First-principles data

Task: estimate the WC result for InAl3As2SbP in Pm (remark: doubtful: it includes the strain energy of another functional's geometry).
Answer: ΔEf -0.3 eV atom⁻¹

Q: What does PET-OMat-S+D3(BJ) (machine-learned potential) give for γ-InSe in #160 (remark: without LO-TO splitting)?
A: The highest phonon wavenumber at q = 0 (without LO–TO splitting) is 221 cm⁻¹.
In the lab, it shows a highest zone-centre phonon of 227 cm⁻¹ (gamma (layered), Raman).

Task: estimate the DFT-PBEsol result for zinc-blende SiGe (+2.25% uniaxial strain along [110]).
Answer: E(ε) − E(0) 4.683 meV/atom and uniaxial normal stress (compression negative) 3.094 GPa

Task: estimate the rMS-RPBEl result for the Ti-Rh-Cu-Ga compound TiRhCuGa in #216 (-1.2% biaxial strain in the (111) plane).
Answer: mean density of states in a window of roughly ±0.2 eV centred on EF 0.739 states/eV per atom, mean magnitude of the group velocity on the Fermi surface 3.100 10⁵ m/s, E(ε) − E(0) 3.448 meV/atom and average of the two in-plane principal stresses (tension taken as positive) -3.546 GPa

Task: estimate the DFT-PBEsol result for GaAlS2Se in #8 (+1% biaxial strain in the (100) plane).
Answer: lowest zone-center optical phonon frequency (negative if imaginary) 83.97 cm⁻¹, mean electronic dielectric constant ε∞ 6.049 and orientationally averaged refractive index in the long-wavelength limit 2.459

Q: What does DFT-PBEsol give for the Ir-Ga-Al compound Ir3Ga2Al in #123?
A: The V/N is 14 Å^3/atom.

Q: What does DFT (r2SCAN) give for the Zr-Nb compound Zr2Nb in #139 (on the lattice of Ta2Nb)?
A: The mean density of states in a window of roughly ±0.2 eV centred on EF is 1.442 states/eV per atom, the mean magnitude of the group velocity on the Fermi surface is 4.119 10⁵ m/s, the ħω_p (directional average) is 6.964 eV, the ħω_p,ab is 7.443 eV, the unscreened plasma frequency along c is 5.891 eV and the product of resistivity and electron mean free path, averaged over directions is 5.203 10⁻¹⁶ Ω m².

Q: What does DFT (r2SCAN) give for the sodium strontium osmium oxide Na2SrOsO6 in #225 (remark: doubtful)?
A: The mean electronic dielectric constant ε∞ is 4.088 and the orientationally averaged refractive index in the long-wavelength limit is 2.022.

Task: estimate the hybrid DFT (HSE06) result for K2HfCl2Br4 in #12.
Answer: calculated Eg^dir 4.420 eV

Task: estimate the PET-MAD-S 1.6 (machine-learned potential) result for the magnesium platinum carbide Mg2Pt6C in #225.
Answer: V/N 15 Å^3/atom

Q: What does OFR2 give for the Hf-Co-Zn compound HfCoZn in #63?
A: The V/N is 15 Å^3/atom.

Q: What does DFT-PBEsol give for NiCo2Ga3 in P4/mmm?
A: The mean density of states in a window of roughly ±0.2 eV centred on EF is 0.523 states/eV per atom, the Hill-averaged shear modulus GH is 65.21 GPa, the polycrystalline Young's modulus (Hill) is 175.7 GPa, the elastic tensor component C11 is 262.5 GPa, the elastic tensor component C12 is 141.4 GPa and the elastic tensor component C13 is 178.2 GPa.

Task: estimate the GW (G0W0 from HSE06) result for B3NP2 in Imm2 (+3.6% uniaxial strain along [001], other dimensions held).
Answer: calculated bandgap 1.9 eV

Task: estimate the MACE-MPA-0 (machine-learned potential) result for the Mo-Ru-Ni compound MoRuNi2 in #25.
Answer: incompressibility 230 GPa

Task: estimate the MACE-MPA-0 (machine-learned potential) result for Al2PSb in #160 (+2.25% uniaxial strain along [0001], other dimensions held) (remark: without LO-TO splitting).
Answer: highest phonon wavenumber at q = 0 (without LO–TO splitting) 401 cm⁻¹

Q: What does DFT-PBEsol give for CaMgGe in F-43m?
A: The ΔEf is -0.5 eV atom⁻¹.

Task: estimate the SG4 result for the scandium zirconium magnesium nitride ScZr2MgN in #123.
Answer: incompressibility 122 GPa

Task: estimate the LDA (VWN) result for the Pt-Mn compound PtMn in #123 (+0.8% uniaxial strain along [001]) (remark: doubtful: the run may have ended in a false, metastable or unconverged electronic or spin state).
Answer: mean density of states in a window of roughly ±0.4 eV centred on EF 0.635 states/eV per atom and largest on-site spin moment 3.557 Bohr magnetons
In experiments on unstrained PtMn (tetragonal, P4/mmm), the ordered moment is 4.3 μB (for Mn, 290 K).

Q: What does hybrid DFT (HSE06) give for Ba2Sr2Ti2Te7Se in #1 (at 6 GPa)?
A: The calculated bandgap is 0.9 eV.

Task: estimate the DFT-PBEsol result for Mg7HgO8 in R-3m.
Answer: hole effective mass (harmonic mean over directions) 4.907 mₑ

Q: What does hybrid DFT (HSE06) give for the rubidium cadmium thallium chloride RbCdTlCl6 in #149 (remark: without LO-TO splitting)?
A: The highest phonon wavenumber at q = 0 (without LO–TO splitting) is 252 cm⁻¹.

Task: estimate the RS-DDH result for Rb5HBr3F in #8.
Answer: calculated Eg^dir 6.346 eV

Task: estimate the vdW-DF-cx result for the Zn-Nb-Cu compound ZnNbCu4 in #216.
Answer: V/N 13 Å^3/atom

Task: estimate the DFT-PBEsol result for Rb2VBr4I2 in #12.
Answer: average V-site bond length (6 nearest neighbors) 2.543 Å